First-principles data

In3ScO6 [#146] / MACE-MPA-0+D3(BJ) (machine-learned potential) (remark: without LO-TO splitting) / top optical phonon 600 cm-1
CsCl-type CaTl [#221] / DFT (PBE) / volume 29.8 Å³/atom; vs lab value: volume = 28.47 Å³/atom (diffraction)
BaCaW2O8 [I-4] / r2SCAN meta-GGA (remark: doubtful) / mean electron mass 2.11 m_e
Cu5FBr4 [#139] / GFN1-xTB (tight binding) / volume 19.6 Å³/atom
PbGeCSi [R3m], at 16 GPa / DFT (PBEsol) / lattice constant a 3.019 Å / lattice constant c 23.68 Å / density 8.526 g/cm³ / mean distance to the nearest neighbour 2.104 Å / shortest distance from Si to its first shell of neighbours 1.809 Å / longest distance from Si to its first shell of neighbours 1.809 Å
L10 MnGa [#123] / DFT-LDA / volume 12.4 Å³/atom
zinc-blende Sn0.5Ge0.5 / DFT (PBE) / energy relative to the R-3m structure -77.00 meV/atom
ordered Ga2S1.5Se1.5 [#10] / PBEsol+D3(BJ) (remark: doubtful) / density of states within about 0.2 eV of the Fermi level 0.203 states/eV per atom
Ge5Si3 [P3m1], at 6 GPa / DFT (PBE) (remark: without LO-TO splitting) / top optical phonon 496 cm-1
K6Si2O7 [#14], +1.5% biaxial strain in the (100) plane / CHGNet 0.3.0+D3(BJ) (machine-learned potential) / energy relative to the unstrained cell 1.601 meV/atom / mean in-plane stress, positive in tension 0.988 GPa
FeF2 [#136] / PBE+U / calculated band gap 2.39 eV
W2SeTe3 [C2/m] / MACE-MPA-0 (machine-learned potential) (remark: doubtful: it includes the strain energy of another functional's geometry) / energy of formation -0.21 eV/atom